Calculations on CdAgSCl (001) [P-4m2] with r2SCAN+rVV10 yield an ionization potential (semilocal DFT) of 6.52 eV and a semi-local DFT electron affinity (EA) of 5.81 eV.
With DFT (r2SCAN), we obtain for cotunnite-type CaH2 [Pnma] a formation energy of -0.67 eV per atom. In experiments on it, the formation enthalpy is -181 kJ/mol.
With HSEsol, we obtain for IrBi7Ag8Cs16Br48 [I4/m] a crystallographic density Dx of 5.12 g/cc and an energy relative to competing phases of 3 meV/atom.
Calculations on a neutral Te monovacancy (VTe) in Pr4TlTe3 [I4/mmm] (in the tellurium-rich limit) with r2SCAN+rVV10 yield an energy of formation of 4.47 eV.
With DFT (r2SCAN), we obtain for GaZn2LiO4 [Pmn21] a compression modulus of 117 GPa.
Calculations on HfScTlSe4 (001) [Pnma] with DFT (r2SCAN) yield a surface energy γ of 0.27 J/m2.
Calculations on Rh3Bi14 [Fddd] with r2SCAN+rVV10 yield an average volume per atom of 28.1 Å³ per atom.
Calculations on interstitial H in Ba6Mg20In3 [R-3m] with DFT (r2SCAN) yield a H–host binding energy for a single guest atom of 0.88 eV, a ΔV on adding one H atom of -11.2 Å^3 and a change in total magnetization of the cell upon insertion of one H atom of -1.06 Bohr magnetons.
With DFT (r2SCAN), we obtain for Hf9Si8N16 [P63/mcm] a modulus of rigidity of 95 GPa and an E of 241 GPa.
Calculations on V8TaSn2GdO28 [P21/c] with DFT (r2SCAN) (remark: the magnetic order is undecided) yield a largest site-resolved magnetic moment of 6.84 Bohr magnetons, a magnetization of 0.12 T and an energetic preference for ferromagnetism over the lowest-lying alternative ordering of 0.0 meV per magnetic atom.
With r2SCAN+D4, we obtain for Cd(NH3)2F2 [C2/m] a compression modulus of 56 GPa.
Calculations on YPbO2 [R-3m] with DFT (r2SCAN) yield a crystallographic density Dx of 7.45 g/cc, an energy relative to competing phases of 120 meV/atom, an atomization energy per atom of 5.77 eV per atom and a D(EF) of 0.12 per eV per atom.
With r2SCAN+D4, we obtain for the (012) surface of TaS5 [P21/m] a surface energy γ of 0.12 J/m2.
Calculations on Sr4AgScTe2O12 [P-1] with DFT (r2SCAN) yield a modulus of rigidity of 52 GPa and an E of 138 GPa.
With DFT (r2SCAN), we obtain for ZrHfO4 (100) [Pban] a surface energy γ of 1.43 J/m2.
Calculations on Al7Te8I3Cl2 [P1] with r2SCAN+D4 yield a calculated energy gap of 2.08 eV.
With hybrid DFT (HSE06), we obtain for ZnSO4 [Cmcm] a net magnetization of 0.00 μB/atom.
Calculations on the (118) surface of CaPd9Hg2 [I4/mmm] with DFT (r2SCAN) yield a surface energy γ of 1.25 J/m2.
Calculations on Zn16Mg15BaTe32 [F222] with HSEsol yield a crystallographic density Dx of 4.72 g/cc.
Calculations on HfNa8O6 (0001) [R-3] with DFT (r2SCAN) yield a surface energy γ of 0.37 J/m2.
Calculations on Nb2GeB3 [Cmcm] with DFT (r2SCAN) yield a compression modulus of 224 GPa.
Calculations on Sc3SrO5 (132) [Cmcm] with DFT (r2SCAN) yield a surface energy γ of 1.07 J/m2.
With DFT (r2SCAN), we obtain for Zr2HfCTe [Pnma] a formation energy of -0.72 eV per atom.
Calculations on NbTa5Cs6BrF35 [P1] with r2SCAN+rVV10 yield a modulus of rigidity of 5 GPa and an E of 14 GPa.
Calculations on EuBO3 [P21/m] with DFT (r2SCAN) yield a modulus of rigidity of 38 GPa and an E of 101 GPa.
Calculations on BaLa3SbTe3 [R3m] with r2SCAN+rVV10 yield a net magnetization of 0.00 μB/atom.
With DFT (r2SCAN), we obtain for Nb8SnO21 [P2/c] a formation energy of -2.80 eV per atom.
Calculations on Nb4HfBa3O15 [P4bm] with DFT (r2SCAN) yield an average volume per atom of 14.1 Å³ per atom.
Calculations on α-B6O with DFT (r2SCAN) yield an average volume per atom of 7.3 Å³ per atom. Experiment gives it a volume of 7.37 Å³/atom (diffraction).
With DFT (r2SCAN), we obtain for HfCu2Ba2S5 [C2/m] a compression modulus of 60 GPa.
Calculations on HfAl2P2Se2 [P-3m1] with DFT (r2SCAN) yield a crystallographic density Dx of 4.55 g/cc, an energy relative to competing phases of 123 meV/atom, an atomization energy per atom of 4.59 eV per atom and a D(EF) of 0.12 per eV per atom.
Calculations on orthorhombic IrSi with r2SCAN+rVV10 yield a calculated energy gap of 0.00 eV.